DFT results

According to r2SCAN+rVV10, orthorhombic Li2ZnCl4 [Pnma] has a volume of 19.9 Å³/atom. Experimentally, it has a volume of 20.68 Å³/atom (diffraction). At the r2SCAN+rVV10 level, hexagonal Sc2GeN [P63/mmc] shows a volume of 15.2 Å³/atom. According to r2SCANh, triclinic Cu16In7Al8AsSe16S16 [P1] has a volume of 21.3 Å³/atom. At the r2SCAN+rVV10 level, T2-MgAl2C2 [P-3m1] shows a volume of 11.3 Å³/atom. In experiments on it, the volume is 11.49 Å³/atom (298 K, diffraction). At the r²SCAN level, orthorhombic Gd(OH)S [Pnma] shows a volume of 14.2 Å³/atom. According to HSEsol, tetragonal ordered AgMg2Ga0.125Al0.875Te4 [I-42m] has a volume of 31.4 Å³/atom. According to r²SCAN, Pt3SnBi5 [P2/m] has a volume of 26.2 Å³/atom. At the r2SCAN+rVV10 level, zinc-blende ZnSe shows a volume of 22.4 Å³/atom. In the lab, it shows a volume of 22.55 Å³/atom (diffraction).